ordered Sc0.5In0.5N [No. 12], -2.25% biaxial strain parallel to (001) by DFT (PBEsol) => mean electron mass 0.41 m_e
LaYAl2O6 (lanthanum yttrium aluminum oxide) [No. 155], +1.2% strain applied along the [11-20] axis by DFT (PBEsol) (remark: doubtful: the cells may differ in a second way, such as a distortion that only some of them made, so their differences needn't come from the stated change) => mean electron mass 1.00 m_e
SnPtS4 (tin platinum sulfide) [No. 12] by rVV10 => mean electron mass 0.41 m_e
B-β cesium tin iodide by LAK => mean electron mass 0.13 m_e
La2FeCoO6 (lanthanum iron cobalt oxide) [No. 2] by DFT (PBEsol) (remark: doubtful: the gap is so narrow that the bands may be inverted) => mean electron mass 0.97 m_e
Li2TaNbO6 (lithium tantalum niobium oxide) [No. 5], -1% biaxial strain parallel to (100) by SCAN => mean electron mass 1.57 m_e
CdPTe3 [No. 148] by rev-vdW-DF2 => mean electron mass 0.15 m_e
cubic perovskite cesium lead bromide, at a pressure of 0.5 GPa by DFT-LDA => mean electron mass 0.20 m_e
SrH4O3 [No. 26], -0.8% biaxial strain parallel to (100) by PBE+D3(BJ) => mean electron mass 0.48 m_e
InSc2BN4 [Cm], +0.75% biaxial strain in the (010) plane by DFT (PBEsol) => mean electron mass 0.19 m_e
KBiZr2O6 [Fm-3m] by DFT-LDA (remark: doubtful) => mean electron mass 0.25 m_e
yttrium tantalate [No. 65] by SCAN (remark: doubtful) => mean electron mass 0.87 m_e
SnMg2SiO6 [No. 146] by DFT (PBE) => mean electron mass 0.37 m_e
AlScInLaO6 [No. 82] by DFT (PBEsol) => mean electron mass 0.47 m_e
Hf2ZrTiO8 [C222], +1.5% biaxial strain in the (001) plane, other dimensions held by DFT (PBEsol) => mean electron mass 0.91 m_e
Cd4P6ICl [No. 5], +1.6% biaxial strain parallel to (010) by GLLB-SC => mean electron mass 0.34 m_e
NaTlO (sodium thallium oxide) [No. 186], +0.5% biaxial strain parallel to (0001) by WC => mean electron mass 0.26 m_e
cubic STO by r2SCAN+rVV10 => mean electron mass 0.59 m_e; vs experiment: electron mass = 1.8 mₑ (roughly, a density-of-states mass, at light doping, below 9 K, from the electronic specific heat, on Nb-doped single crystals)
Cu3TeS3Cl [No. 160], +1% biaxial strain parallel to (11-20) by DFT-LDA => mean electron mass 0.34 m_e
lutetium tantalate [No. 115] by r2SCAN meta-GGA (remark: doubtful) => mean electron mass 0.73 m_e
Mg2Na2CS [No. 99] by DFT (PBEsol) => mean electron mass 0.17 m_e
Rb2AgInF6 [Fm-3m], on the lattice of Cs2AgInF6 by r2SCAN meta-GGA => mean electron mass 0.47 m_e
ordered In0.4Ga0.6P [No. 160], -1.5% biaxial strain parallel to (0001) by DFT (PBEsol) => mean electron mass 0.09 m_e
Sc2InAlO6 (scandium indium aluminum oxide) [No. 187] by DFT (PBEsol) => mean electron mass 0.55 m_e